{"compound": "thallium selenide TlSe", "space_group": "P63/mmc, no. 194", "system": "(10-10)-oriented surface, 13.5 Å film", "method": "PBE", "surface energy [J/m2]": 0.10}
{"compound": "Fe4Co intermetallic", "space_group": "I4/mmm, no. 139", "system": "(0 0 1)-oriented surface, 21.4 Å film", "method": "PBE", "density of states within about 0.2 eV of the Fermi level [states/eV per atom]": 0.849, "spin polarisation near the Fermi level [%]": -36.93, "largest spin moment on one atom [μB]": 2.916}
{"compound": "indium gallium selenide InGa3Se4", "space_group": "P21/m, no. 11", "system": "2D slab, 1 layer", "method": "PBE+D3(BJ)", "cleavage energy [J/m2]": 0.30}
{"compound": "GeN8Si5", "space_group": "I-4, no. 82", "method": "PBE0@PBE", "computed widest gap near the Fermi level [eV]": 5.799, "computed gap between filled and empty levels [eV]": 5.799}
{"compound": "titanium selenide TiSe", "space_group": "Pnma, no. 62", "method": "PBEsol", "lattice constant a [Å]": 6.404, "lattice constant b [Å]": 3.409, "lattice constant c [Å]": 6.175, "density [g/cm³]": 6.251, "mean distance to the nearest neighbour [Å]": 2.514, "shortest distance between two atoms [Å]": 2.514, "expt.": "a = 6.462, b = 3.494, c = 6.222 Å (diffraction, on the paper's own axes)"}
{"compound": "SSeTa", "space_group": "P63mc, no. 186", "method": "vdW-DF-C09", "density of states within about 0.2 eV of the Fermi level [states/eV per atom]": 0.810}
{"compound": "HfOs2", "space_group": "P63/mmc", "system": "(10-10) surface, 9.0 Å film", "method": "PBE", "mean distance to the nearest neighbour [Å]": 2.641, "distance between the film's outermost nuclei [Å]": 7.639, "shortest distance between two atoms [Å]": 2.405}
{"compound": "InGa3AlP5", "space_group": "R3m", "system": "(11-20) surface, 3.9 Å film", "method": "PBEsol", "electron affinity [eV]": 3.82}
{"compound": "indium bromide InBr", "space_group": "Cmcm, no. 63", "method": "LDA", "computed widest gap near the Fermi level [eV]": 1.273, "computed gap between filled and empty levels [eV]": 1.273, "expt.": "band gap = 2.13 eV (single crystal, 2 K, wavelength-modulated absorption)"}
{"compound": "hcp Ge", "space_group": "P63/mmc", "system": "(0001) surface, 12.5 Å film", "method": "PBEsol", "mean distance to the nearest neighbour [Å]": 2.896, "distance between the film's outermost nuclei [Å]": 9.789, "shortest distance between two atoms [Å]": 2.892}
{"compound": "yttrium aluminum germanide YAl2Ge2", "space_group": "P-3m1, no. 164", "method": "revPBE", "computed band gap [eV]": 0.00}
{"compound": "potassium sodium manganese chloride K4Na2MnCl8", "space_group": "I4/mmm, no. 139", "method": "PBEsol", "energy of formation [eV/atom]": -1.75}